Simulation summary

Task: estimate the HSE06 hybrid DFT result for Al3 In2 N3 P2 (space group R3m, no. 160).
Answer: average volume per atom 15.9 Å³/atom

Q: What does GGA-PBEsol give for La2AsSe (space group P4/mmm)?
A: The average volume per atom is 27.8 Å³/atom.

Task: estimate the r²SCAN+D3(BJ)-ATM result for ordered In0.25Ga0.75P (space group Pm, no. 6).
Answer: average volume per atom 21.3 Å³/atom

Task: estimate the r²SCANh result for Ag2 Fr1 Rb1 Te2 (space group P-3m1, no. 164).
Answer: average volume per atom 36.7 Å³/atom

Task: estimate the HSE06 hybrid DFT result for Al1 P1 Si1 (space group Cm, no. 8).
Answer: average volume per atom 20.5 Å³/atom

Q: What does rMS-RPBEl give for ordered Mo0.75W0.25N (space group P-6m2, no. 187)?
A: The average volume per atom is 10.2 Å³/atom.

Task: estimate the r²SCAN+D3(BJ) result for Ag1 Cl2 Li1 (space group I-42d, no. 122).
Answer: average volume per atom 22.6 Å³/atom

Task: estimate the PET-MAD-S 1.6 (machine-learned potential) result for Ag1 Zn1 (space group P4/nmm, no. 129).
Answer: average volume per atom 15.7 Å³/atom
In experiments on Ag1 Zn1 (Pm-3m), the volume is 15.72 Å³/atom (diffraction).

Task: estimate the HSE06 hybrid DFT result for Al1 In1 S4 Zn1 (space group I-4, no. 82).
Answer: average volume per atom 23.0 Å³/atom

Q: What does r2SCAN meta-GGA give for zinc blende beryllium selenide (space group F-43m, no. 216)?
A: The average volume per atom is 17.2 Å³/atom.

Q: What does HISS give for Co2 Ga1 Hf1 (space group Fm-3m, no. 225) (remark: doubtful)?
A: The average volume per atom is 14.7 Å³/atom.

Q: What does HSE06 hybrid DFT give for Cd3HgZn2Te3Se3 (space group Cm)?
A: The average volume per atom is 30.0 Å³/atom.

Q: What does LC-ωPBE+SOC give for Hg4 Se2 Te3 Zn1 (space group R3m, no. 160) (under biaxial strain of -2% in the (11-20) plane)?
A: The average volume per atom is 29.0 Å³/atom.

Task: estimate the PET-OMat-S (machine-learned potential) result for Au1 Ta2 (space group Fmmm, no. 69).
Answer: average volume per atom 17.9 Å³/atom

Task: estimate the r2SCAN meta-GGA result for Ir1 Pd2 Zn1 (space group I4/mmm, no. 139).
Answer: average volume per atom 14.3 Å³/atom

Task: estimate the SCAN+rVV10 result for GaAl3 (space group Cmmm).
Answer: average volume per atom 16.2 Å³/atom

Q: What does OFR2 give for lead disulfide (space group Pa-3, no. 205)?
A: The average volume per atom is 26.9 Å³/atom.

Q: What does r²SCAN+rVV10 give for ordered Mg0.5Zn1.5Pd (space group P6/mmm, no. 191)?
A: The average volume per atom is 15.8 Å³/atom.

Q: What does HSEsol+SOC give for In1 Sb1 Sn1 (space group P6_3mc, no. 186)?
A: The average volume per atom is 28.4 Å³/atom.

Q: What does r²SCAN-L give for Mg2SnSiN4 (space group I-42m) (at 10 GPa)?
A: The average volume per atom is 11.4 Å³/atom.

Q: What does r2SCAN meta-GGA give for Al2 W3 (space group P4/mbm, no. 127)?
A: The average volume per atom is 15.1 Å³/atom.

Q: What does r2SCAN meta-GGA give for Fe1 Rh5 (space group P2/m, no. 10)?
A: The average volume per atom is 13.6 Å³/atom.

Task: estimate the r2SCAN meta-GGA result for Al1 Ni4 Zn3 (space group I4/mmm, no. 139).
Answer: average volume per atom 11.6 Å³/atom

Q: What does WC give for As1 B1 In1 N1 (space group R3m, no. 160)?
A: The average volume per atom is 15.1 Å³/atom.